Simulation summary

Zn2AgB [R3m] / PET-OMat-S (machine-learned potential) / elastic constant C44: 31.90 GPa / ν_VRH: 0.406 / polycrystalline longitudinal sound velocity: 3.914 km/s / v_t (polycrystal): 1.559 km/s / elastic Debye temperature θ_D: 219.5 K
TiMoSi [P-62m] / DFT (PBEsol) / elastic constant C44: 90.29 GPa / ν_VRH: 0.311 / polycrystalline longitudinal sound velocity: 6.950 km/s / v_t (polycrystal): 3.639 km/s / elastic Debye temperature θ_D: 494.4 K
RuAu3 [P-6m2] / SevenNet-0 (machine-learned potential) / elastic constant C44: 18.50 GPa / ν_VRH: 0.379 / polycrystalline longitudinal sound velocity: 2.952 km/s / v_t (polycrystal): 1.302 km/s / elastic Debye temperature θ_D: 171.5 K
Ba4N2FI [R-3m] / PET-MAD-S 1.6 (machine-learned potential) / elastic constant C44: 24.01 GPa / ν_VRH: 0.267 / polycrystalline longitudinal sound velocity: 3.637 km/s / v_t (polycrystal): 2.050 km/s / elastic Debye temperature θ_D: 225.5 K
MgMoCl6 [R-3] / HSE06 hybrid DFT / elastic constant C44: 23.18 GPa / maximum atom-resolved spin moment: 1.527 Bohr magnetons / ν_VRH: 0.201 / polycrystalline longitudinal sound velocity: 4.126 km/s / v_t (polycrystal): 2.523 km/s / elastic Debye temperature θ_D: 289.9 K
CsCl-type YZn / DFT-LDA / elastic constant C44: 48.11 GPa / ν_VRH: 0.290 / polycrystalline longitudinal sound velocity: 4.423 km/s / v_t (polycrystal): 2.405 km/s / elastic Debye temperature θ_D: 289.9 K [expt.: C44 47.3 GPa (single crystal, single-crystal measurement), Debye temperature 306.8 K (single crystal, from elastic constants, single-crystal elastic constants)]
Ti5Pd3 [P4/mmm] / PET-OMat-S (machine-learned potential) / elastic constant C44: 75.11 GPa / ν_VRH: 0.341 / polycrystalline longitudinal sound velocity: 5.286 km/s / v_t (polycrystal): 2.595 km/s / elastic Debye temperature θ_D: 343.7 K
HfIrCuAl [F-43m] / HISS / elastic constant C44: 65.85 GPa / ν_VRH: 0.382 / polycrystalline longitudinal sound velocity: 4.505 km/s / v_t (polycrystal): 1.970 km/s / elastic Debye temperature θ_D: 267.1 K
CuIn3As2Se2 [P-4m2] / DFT (PBEsol) / elastic constant C44: 31.58 GPa / ν_VRH: 0.322 / polycrystalline longitudinal sound velocity: 3.985 km/s / v_t (polycrystal): 2.041 km/s / elastic Debye temperature θ_D: 229.2 K
stannite-type Cu2HgGeTe4 / DFT (PBEsol) / elastic constant C44: 29.69 GPa / ν_VRH: 0.327 / polycrystalline longitudinal sound velocity: 3.490 km/s / v_t (polycrystal): 1.768 km/s / elastic Debye temperature θ_D: 194.3 K
scheelite-type CaMoO4 [I41/a] / PET-OMAD-S (machine-learned potential) / elastic constant C44: 32.87 GPa / ν_VRH: 0.310 / polycrystalline longitudinal sound velocity: 5.432 km/s / v_t (polycrystal): 2.848 km/s / elastic Debye temperature θ_D: 405.9 K [expt.: C44 36.74 GPa (tetragonal, single crystal, 298 K), Poisson's ratio 0.291 (293 K, Hill average from single-crystal elastic constants), longitudinal speed of sound 5.634 km/s (293 K, Hill average from single-crystal elastic constants), transverse speed of sound 3.06 km/s (293 K, Hill average from single-crystal elastic constants), Debye temperature 432.8 K (298 K, from elastic constants, Hill average from single-crystal elastic constants, ultrasonic pulse)]
YRhP [P-62m] / PET-OMat-S (machine-learned potential) / elastic constant C44: 72.51 GPa / ν_VRH: 0.327 / polycrystalline longitudinal sound velocity: 5.292 km/s / v_t (polycrystal): 2.683 km/s / elastic Debye temperature θ_D: 346.7 K
Ba2PdH4 [I4/mmm] / PET-MAD-S 1.6 (machine-learned potential) / elastic constant C44: 3.09 GPa / ν_VRH: 0.341 / polycrystalline longitudinal sound velocity: 2.934 km/s / v_t (polycrystal): 1.443 km/s / elastic Debye temperature θ_D: 185.5 K
In2Al2AsSb3 [R3m] / DFT (PBEsol) / elastic constant C44: 21.97 GPa / ν_VRH: 0.290 / Vickers hardness (empirical model): 3.691 GPa / polycrystalline longitudinal sound velocity: 4.069 km/s / v_t (polycrystal): 2.214 km/s / elastic Debye temperature θ_D: 236.3 K
PtPdAgSb [F-43m] / HSE06 hybrid DFT / elastic constant C44: 38.14 GPa / ν_VRH: 0.446
MgBeZn2Te4 [P3m1] / SevenNet-0 (machine-learned potential) / elastic constant C44: 13.82 GPa / ν_VRH: 0.339 / polycrystalline longitudinal sound velocity: 3.729 km/s / v_t (polycrystal): 1.840 km/s / elastic Debye temperature θ_D: 200.3 K
WRu2Zn [P4/mmm] / PET-OMat-S (machine-learned potential) / elastic constant C44: 104.6 GPa / ν_VRH: 0.320 / polycrystalline longitudinal sound velocity: 5.102 km/s / v_t (polycrystal): 2.624 km/s / elastic Debye temperature θ_D: 359.2 K
chalcopyrite MgSnAs2 [I-42d] / PET-OMAD-S (machine-learned potential) / elastic constant C44: 28.57 GPa / ν_VRH: 0.317 / polycrystalline longitudinal sound velocity: 4.154 km/s / v_t (polycrystal): 2.152 km/s / elastic Debye temperature θ_D: 237.4 K
Ti2AgCuAl2 [P-6m2] / MACE-MPA-0 (machine-learned potential) / elastic constant C44: 50.39 GPa / ν_VRH: 0.269 / polycrystalline longitudinal sound velocity: 5.657 km/s / v_t (polycrystal): 3.180 km/s / elastic Debye temperature θ_D: 420.6 K
beta-WSi2 / PET-OMAD-S (machine-learned potential) / elastic constant C44: 126.7 GPa / ν_VRH: 0.239 / polycrystalline longitudinal sound velocity: 6.306 km/s / v_t (polycrystal): 3.693 km/s / elastic Debye temperature θ_D: 514.2 K [expt.: WSi2 (I4/mmm): Poisson's ratio 0.15 (single crystal, ultrasonic pulse echo at room temperature), Debye temperature 625 K (single crystal, from elastic constants, from pulse-echo elastic constants at room temperature)]
LaNiZnAl [R3m] / PET-OMat-S (machine-learned potential) / elastic constant C44: 28.31 GPa / ν_VRH: 0.322 / polycrystalline longitudinal sound velocity: 4.269 km/s / v_t (polycrystal): 2.188 km/s / elastic Debye temperature θ_D: 268.6 K
CsScS2 [R-3m] / PET-MAD-S 1.6 (machine-learned potential) / elastic constant C44: 26.29 GPa / ν_VRH: 0.257 / polycrystalline longitudinal sound velocity: 4.766 km/s / v_t (polycrystal): 2.726 km/s / elastic Debye temperature θ_D: 304.6 K
ScHfV2P2 [I4mm] / PET-OMAD-S (machine-learned potential) / elastic constant C44: 101.4 GPa / ν_VRH: 0.295 / polycrystalline longitudinal sound velocity: 5.990 km/s / v_t (polycrystal): 3.229 km/s / elastic Debye temperature θ_D: 437.8 K
GaAlBP3 [P3m1] / MACE-MPA-0 (machine-learned potential) / elastic constant C44: 40.29 GPa / ν_VRH: 0.294 / Vickers hardness (empirical model): 6.451 GPa / polycrystalline longitudinal sound velocity: 6.851 km/s / v_t (polycrystal): 3.700 km/s / elastic Debye temperature θ_D: 471.1 K